Formula	Space group	Case	Theory	Remark	Result	expt.
(0 1 0) Sc3Ta2NbC6 surface	No. 12	14.3 Å thick layer	HSEsol+SOC	doubtful: it includes the strain energy of another functional's geometry	surface energy per unit area 3.5 J m-2	-
SrAu2Ga	No. 194	Cd at the Au position (CdAu), site fraction 1/16	HSE06	-	energy of substitution 0.6 eV	-
CdZn5Te6	No. 146	Ga at the Zn position (GaZn) (site 3 of 3), site fraction 1/20	PBEsol	doubtful	net spin magnetization integrated over the cell 0.247 μ_B; max. atomic spin moment m_s 0.052 μ_B	-
GdNi4As2	No. 136	-	r2SCAN	-	calculated band gap 0.0 eV	-
Ta3CN2	No. 187	S at the N position (SN) (site 1 of 2), site fraction 1/16	HSE06	doubtful: it includes the strain energy of another functional's geometry	energy of substitution 1.4 eV	-
LiLa2FeO6	R-3	Ca substituting for La, 1 in 8	r²SCAN+rVV10	not the ground state	net spin magnetization integrated over the cell 13 μ_B; max. atomic spin moment m_s 2.409 μ_B	-
Hf4RhAu	P4/mmm	neutral Hf-on-Rh antisite, 24-atom cell	PBEsol	-	electronic DOS in a window of about ±0.4 eV centered on the Fermi energy 0.839 states/eV per atom	-
(1 1 0) Mg3PdIn surface	No. 12	8.3 Å thick layer	r2SCAN	-	work function 3.7 eV	-
Ba2Ag2Sn	-	(010) film, ~13 Å thick, indexed on the ordered crystal's axes, outermost Ag replaced by Au	HSE12	-	calculated band gap 0.0 eV	-
CaCu2As2	No. 164	-	r2SCAN	-	electronic DOS in a window of about ±0.4 eV centered on the Fermi energy 0.630 states/eV per atom	-
Ba5Cr5O14	P-3m1	As substituting for O (2-fold site), 1 in 14	WC	not the ground state	calculated E_gap (HOMO-LUMO) 0.000 eV	-
(0 0 1) LiYF4 surface	No. 88	13.3 Å thick layer	HSE06	-	conduction band minimum below the vacuum level 1.3 eV	-
Ni3Cu4	C2/m	-	MEAM (force field)	-	softest optical mode frequency at q = 0 (negative if unstable) 116.3 1/cm	-
(11-20) Rb2NaMnH6 surface	No. 164	5.9 Å thick layer	r2SCAN	-	conduction band minimum below the vacuum level 1.1 eV	-
In5Ga3Te4Se4	P3m1	As substituting for Se (site 2 of 4), 1 in 12	B3PW91	doubtful: the moment doesn't fit the electron count, so bands are partly filled on this k-mesh	net spin magnetization integrated over the cell 0.500 μ_B; max. atomic spin moment m_s 0.130 μ_B	-
Ba2CuGa3Al4	No. 21	Pb at the Ga position (PbGa) (5-fold site), site fraction 1/9	HSEsol	-	electronic DOS in a window of about ±0.4 eV centered on the Fermi energy 0.280 states/eV per atom	-
Sc3SeS2	No. 71	neutral Se vacancy (VSe), 30-atom supercell, referenced to the pure elements	r2SCAN	-	E_f 3.7 eV	-
NbGeTe4	Cmc21	-	r²SCAN-L	-	electronic DOS in a window of about ±0.4 eV centered on the Fermi energy 0.436 states/eV per atom	-
Li2MgZnN2	No. 160	-	LDA	doubtful: it includes the strain energy of another functional's geometry	formation energy from the elements -0.7 eV per atom	-
H-phase Ti2AlC	-	Au at the Ti position (AuTi), site fraction 1/16	r2SCAN	-	cell parameter a 3.052 Å; lattice constant c 13.78 Å; doped-site bond distance d_avg, averaged over the 3 nearest neighbours 2.517 Å; relative variation of the volume per atom 0.246 %	-
alpha-NiMoO4	-	Nb at the Mo position (NbMo) (site 2 of 2), 25% Nb-doped	r2SCAN	-	net spin magnetization integrated over the cell 7 μ_B; max. atomic spin moment m_s 1.644 μ_B	-
Co3PtCu5	Fmm2	-	MACE-MPA-0 (machine-learned potential)	-	G_Hill 64.15 GPa; E_VRH 169.4 GPa; maximum zone-centre vibrational frequency of the computational cell 228.1 1/cm; mixing enthalpy with respect to I4/mmm Co4Cu5 and I4/mmm Pt4Cu5 -13.93 meV atom⁻¹; polycrystalline Poisson's ratio ν (Hill average) 0.320; v_L (polycrystal) 4.801 km s⁻¹	-
Mg2Pb5S7	No. 12	Sb at the S position (SbS) (site 1 of 4), site fraction 1/21	LDA	doubtful	net spin magnetization integrated over the cell 0.082 μ_B; max. atomic spin moment m_s 0.012 μ_B	-
LaAu3	No. 194	-	PBEsol	-	electronic DOS in a window of about ±0.4 eV centered on the Fermi energy 0.398 states/eV per atom	-
Hf2Ir6B	Fm-3m	-	HSE06	-	formation energy from the elements -1.1 eV per atom	-
K2NaZnF6	-	(110) film, ~9 Å thick, outermost F replaced by Br	HSE03	-	calculated band gap 0.0 eV	-
Mg3YCu8	Cm	-	r2SCAN	-	electronic DOS in a window of about ±0.4 eV centered on the Fermi energy 0.442 states/eV per atom	-
V2MnSn2Si4	C2	-	PBEsol	-	mean Si–neighbor distance (10 nearest neighbors) 2.676 Å; mean Sn–neighbor distance (10 nearest neighbors) 2.726 Å	-
Zr3Pd4Sb2As2	No. 121	-	r2SCAN	-	electron band mass 0.29 m₀	-
Ti3B3N	No. 63	-	PBEsol	-	softest optical mode frequency at q = 0 (negative if unstable) 138.5 1/cm	-
(1 0 0) MnFeAl surface	No. 129	4.2 Å thick layer	PBEsol	-	nearest-neighbor distance averaged over all atoms 2.413 Å; film thickness (nucleus to nucleus) 2.959 Å; shortest interatomic distance 2.343 Å	-
InGaS3	P61	-	HISS	-	calculated largest eigenvalue gap in the neighborhood of the Fermi level 3.790 eV; calculated E_gap (HOMO-LUMO) 3.790 eV	band gap = 2.73 eV (imaging spectroscopic ellipsometry)